At the r²SCAN+U+rVV10 level, rhombohedral MoO<sub>3</sub>H<sub>3</sub> (No. 161) shows a largest atomic moment of 1.78 μB, a magnetisation of 0.00 T and a lead of parallel spins over the best other order of -4 meV per magnetic atom. According to r²SCAN+U+rVV10, monoclinic MnCuK<sub>2</sub>Br<sub>6</sub> (No. 14) has a largest atomic moment of 4.41 μB, a magnetisation of 0.17 T and a lead of parallel spins over the best other order of 6 meV per magnetic atom. When Fe2Zr (C15, Fd-3m) is measured, the saturation moment per atom is 1.07 μB (4.2 K). When Fe2Zr (Fd-3m) is measured, the ordered moment is 2.11 μB (single crystal, for Fe, 4.2 K, polarized and unpolarized neutron diffraction). At the r2SCAN level, MgZn2-type Fe<sub>2</sub>Zr shows a largest atomic moment of 2.63 μB, a magnetisation of 0.95 T, a size of the spin polarisation at Fermi level of 14 % and a lead of parallel spins over the best other order of 84 meV per magnetic atom. As measured, FeOF (tetragonal, P42/mnm) has an ordered moment of 4.8 μB (for Fe, neutron diffraction). According to HSE06, trigonal FeOF (No. 157) has a largest atomic moment of 3.93 μB, a magnetisation of 0.60 T and a lead of parallel spins over the best other order of -225 meV per magnetic atom. According to r2SCAN, ScCrC2 (Pmmn) has a largest atomic moment of 1.20 μB, a magnetisation of 0.31 T, a size of the spin polarisation at Fermi level of 4 % and a lead of parallel spins over the best other order of 4 meV per magnetic atom. According to r2SCAN, Sr7Fe2O11 (I4/mmm) (remark: the magnetic order is undecided) has a largest atomic moment of 3.13 μB, a magnetisation of 0.32 T, a size of the spin polarisation at Fermi level of 38 % and a lead of parallel spins over the best other order of 0.0 meV per magnetic atom. According to r2SCAN, Na2LiCuF6 (Fm-3m) has a largest atomic moment of 1.23 μB, a magnetisation of 0.00 T and a lead of parallel spins over the best other order of -7.1 meV per magnetic atom. At the PBE level, CoSc2CrO6 (R3) shows a largest atomic moment of 2.18 μB, a magnetisation of 0.34 T and a lead of parallel spins over the best other order of 9 meV per magnetic atom. At the PBEsol level, orthorhombic CrH<sub>2</sub> (No. 62) shows a largest atomic moment of 0.66 μB, a magnetisation of 0.00 T, a size of the spin polarisation at Fermi level of 0.0 % and a lead of parallel spins over the best other order of -9 meV per magnetic atom. According to r²SCAN+rVV10, cubic CuAgRb<sub>2</sub>Cl<sub>6</sub> (No. 225) (remark: the magnetic order is undecided) has a largest atomic moment of 0.14 μB, a magnetisation of 0.00 T, a size of the spin polarisation at Fermi level of 0.0 % and a lead of parallel spins over the best other order of -1 meV per magnetic atom. At the r2SCAN level, tetragonal Ni<sub>3</sub>Li<sub>2</sub>H<sub>4</sub> (No. 139) shows a largest atomic moment of 0.34 μB, a magnetisation of 0.00 T, a size of the spin polarisation at Fermi level of 0.0 % and a lead of parallel spins over the best other order of -5.4 meV per magnetic atom. At the r²SCAN+U level, orthorhombic MnOF (No. 33) shows a largest atomic moment of 3.42 μB, a magnetisation of 1.47 T, a size of the spin polarisation at Fermi level of 100 % and a lead of parallel spins over the best other order of 13 meV per magnetic atom. According to r2SCAN, orthorhombic AlFe<sub>4</sub>Sc<sub>3</sub>Ge (No. 24) (remark: the magnetic order is undecided) has a largest atomic moment of 2.49 μB, a magnetisation of 0.00 T, a size of the spin polarisation at Fermi level of 0.0 % and a lead of parallel spins over the best other order of -1 meV per magnetic atom. At the r²SCAN+rVV10 level, trigonal Cr<sub>2</sub>Mn<sub>3</sub>Se<sub>6</sub> (No. 164) (remark: the magnetic order is undecided) shows a largest atomic moment of 4.34 μB, a magnetisation of 0.58 T and a lead of parallel spins over the best other order of -37 meV per magnetic atom. According to r²SCAN+U, Mn2TeO6 (P-31m) has a largest atomic moment of 3.50 μB, a magnetisation of 0.99 T, a size of the spin polarisation at Fermi level of 100 % and a lead of parallel spins over the best other order of 12 meV per magnetic atom. At the r2SCAN level, tetragonal InFe<sub>2</sub>Hf<sub>2</sub> (No. 127) shows a largest atomic moment of 2.20 μB, a magnetisation of 0.46 T, a size of the spin polarisation at Fermi level of 10 % and a lead of parallel spins over the best other order of 13 meV per magnetic atom. At the r2SCAN level, CuNi2TeO6 (P-1) shows a largest atomic moment of 1.63 μB, a magnetisation of 0.00 T and a lead of parallel spins over the best other order of -29 meV per magnetic atom. At the PBE level, Gd2O3 (Pnma) shows a largest atomic moment of 6.80 μB, a magnetisation of 0.00 T and a lead of parallel spins over the best other order of -7 meV per magnetic atom. At the r²SCAN+U level, monoclinic Mn<sub>3</sub>Co<sub>2</sub>F<sub>10</sub> (No. 12) shows a largest atomic moment of 4.27 μB, a magnetisation of 0.57 T and a lead of parallel spins over the best other order of -24 meV per magnetic atom. At the r2SCAN level, hexagonal V<sub>3</sub>Zr<sub>3</sub>Si<sub>2</sub>B (No. 189) shows a largest atomic moment of 1.30 μB, a magnetisation of 0.00 T, a size of the spin polarisation at Fermi level of 0.0 % and a lead of parallel spins over the best other order of -67 meV per magnetic atom. According to r2SCAN, hexagonal CuKAs (No. 194) has a largest atomic moment of 0.05 μB, a magnetisation of 0.03 T, a size of the spin polarisation at Fermi level of 30 % and a lead of parallel spins over the best other order of 0.0 meV per magnetic atom. According to r2SCAN, cubic Mg<sub>3</sub>Gd (No. 221) has a largest atomic moment of 7.81 μB, a magnetisation of 0.00 T, a size of the spin polarisation at Fermi level of 0.0 % and a lead of parallel spins over the best other order of -316 meV per magnetic atom. At the r2SCAN level, NiPd (R-3m) shows a largest atomic moment of 1.04 μB, a magnetisation of 0.52 T and a size of the spin polarisation at Fermi level of 45 %. According to r²SCAN+rVV10, orthorhombic CuMnP (No. 70) has a largest atomic moment of 3.54 μB, a magnetisation of 0.00 T and a lead of parallel spins over the best other order of -355 meV per magnetic atom. At the r²SCAN+U level, tetragonal UHgF<sub>6</sub> (No. 84) (remark: the magnetic order is undecided) shows a largest atomic moment of 1.67 μB, a magnetisation of 0.20 T and a lead of parallel spins over the best other order of -0.1 meV per magnetic atom. According to PBE+U, monoclinic Pa<sub>2</sub>MnO<sub>6</sub> (No. 15) has a largest atomic moment of 4.36 μB, a magnetisation of 0.00 T and a lead of parallel spins over the best other order of -2 meV per magnetic atom. According to PBE, rhombohedral Eu<sub>9</sub>O<sub>6</sub>N<sub>2</sub>Cl<sub>2</sub> (No. 166) has a largest atomic moment of 6.60 μB, a magnetisation of 2.02 T, a size of the spin polarisation at Fermi level of 98 % and a lead of parallel spins over the best other order of 0.0 meV per magnetic atom. At the r2SCAN level, trigonal IrFe<sub>4</sub>P (No. 164) shows a largest atomic moment of 2.94 μB, a magnetisation of 1.78 T, a size of the spin polarisation at Fermi level of 5 % and a lead of parallel spins over the best other order of 79.2 meV per magnetic atom. According to r2SCAN, orthorhombic LuGdEuO<sub>4</sub> (No. 36) has a largest atomic moment of 6.84 μB, a magnetisation of 0.00 T and a lead of parallel spins over the best other order of -3 meV per magnetic atom. At the r2SCAN level, hexagonal NbZrEuB<sub>6</sub> (No. 183) shows a largest atomic moment of 6.53 μB, a magnetisation of 0.00 T, a size of the spin polarisation at Fermi level of 0.0 % and a lead of parallel spins over the best other order of -5 meV per magnetic atom. At the r²SCAN+U+rVV10 level, triclinic Co<sub>3</sub>Ca<sub>2</sub>O<sub>8</sub> (No. 2) (remark: the magnetic order is undecided) shows a largest atomic moment of 0.90 μB, a magnetisation of 0.08 T and a lead of parallel spins over the best other order of -4 meV per magnetic atom. In experiments on CrCa2SbO6 (P21/c), the ordered moment is 2.564 μB (for Cr, 2 K, neutron powder diffraction) and the saturation moment per atom is 0.236 μB (powder, 5 K, magnetometry). According to r2SCAN, monoclinic CrCa<sub>2</sub>SbO<sub>6</sub> (No. 14) has a largest atomic moment of 2.42 μB, a magnetisation of 0.31 T and a lead of parallel spins over the best other order of 2 meV per magnetic atom.